{"compound": "SmYO2Br2", "space_group": "Pmma", "method": "DD-r²SCANH", "remark": "4f levels left out", "calculated band gap [eV]": 6.86}
{"compound": "tetragonal AgAl3Sb2Te2", "space_group": "P-4m2, no. 115", "method": "r²SCAN+rVV10", "calculated band gap [eV]": 1.26}
{"compound": "Ba3GeO", "space_group": "Pnma", "method": "r²SCANh", "calculated band gap [eV]": 0.84, "observed": "optical gap = 0.58 eV (at an unstated temperature, by diffuse reflectance, on a polycrystal)"}
{"compound": "Mn(AsF6)2", "space_group": "P21", "method": "r²SCAN+U+rVV10", "calculated band gap [eV]": 4.00}
{"compound": "tetragonal IrLaReSi2", "space_group": "I-4m2, no. 119", "method": "DFT-r2SCAN", "calculated band gap [eV]": 0.00}
{"compound": "monoclinic CdO4Zn3", "space_group": "P21, no. 4", "method": "DD-r²SCANH with spin-orbit coupling", "calculated band gap [eV]": 2.55, "observed": "CdO4Zn3 (alloy, P63mc): band gap = 2.46 eV (film, near-band-edge luminescence)"}
{"compound": "triclinic Bi8La10O27", "space_group": "P1, no. 1", "method": "DFT-HSE06", "calculated band gap [eV]": 2.22}
{"compound": "cubic La3LiSnTe3", "space_group": "Pm-3m, no. 221", "method": "DFT-HSE06", "calculated band gap [eV]": 0.00}
{"compound": "cubic B2N8Zn9", "space_group": "P213, no. 198", "method": "DD-r²SCANH with spin-orbit coupling", "calculated band gap [eV]": 1.86}
{"compound": "tetragonal N2Sn2Sr5Zn", "space_group": "P4/mmm, no. 123", "method": "DFT-r2SCAN", "calculated band gap [eV]": 0.00}
{"compound": "orthorhombic Cr5MoO24Sc4", "space_group": "P21212, no. 18", "method": "DFT-HSE06", "calculated band gap [eV]": 3.83}
{"compound": "CaAl2SiC3", "space_group": "P63mc", "method": "DFT-r2SCAN", "calculated band gap [eV]": 1.08}
{"compound": "Ag12Mo4O17", "space_group": "P-4", "method": "r²SCAN+U", "calculated band gap [eV]": 1.16}
{"compound": "K2CaCu2Ge2Se6", "space_group": "C2", "method": "DFT-r2SCAN", "calculated band gap [eV]": 1.60}
{"compound": "triclinic Hf9InO21Ta", "space_group": "P-1, no. 2", "method": "DFT-HSE06", "calculated band gap [eV]": 2.06}
{"compound": "hexagonal AsCr", "space_group": "P63/mmc, no. 194", "method": "DFT-r2SCAN", "calculated band gap [eV]": 0.00, "observed": "AsCr (MnP type, Pnma): band gap = 0 eV (a metal, no gap)"}
{"compound": "rhombohedral AsLiO6Te", "space_group": "R3, no. 146", "method": "DFT-HSE06", "calculated band gap [eV]": 3.20}
{"compound": "half-Heusler AsHfRh", "space_group": "F-43m, no. 216", "method": "DFT-HSE06", "calculated band gap [eV]": 1.03}
{"compound": "tetragonal IrO6Ti2", "space_group": "P42/mnm, no. 136", "method": "DFT-HSE06", "calculated band gap [eV]": 0.87}
{"compound": "cubic AgAsO3", "space_group": "F-43m, no. 216", "method": "DFT-HSE06", "calculated band gap [eV]": 1.09}
{"compound": "rhombohedral GaO2Tl", "space_group": "R32, no. 155", "method": "DD-RSH-CAM with spin-orbit coupling", "calculated band gap [eV]": 3.58}
{"compound": "orthorhombic O3PtSr2", "space_group": "Pmm2, no. 25", "method": "DFT-HSE06", "calculated band gap [eV]": 1.91}
{"compound": "monoclinic AlB2O6Sc", "space_group": "C2/c, no. 15", "method": "DFT-HSE06", "calculated band gap [eV]": 6.44}
{"compound": "NiAs-type MgTe", "space_group": "P63/mmc, no. 194", "system": "start: r²SCAN", "method": "GW (G₀W₀@r²SCAN)", "calculated band gap [eV]": 2.08, "observed": "MgTe (zincblende, F-43m): band gap = 3.4 eV (direct, low temperature)"}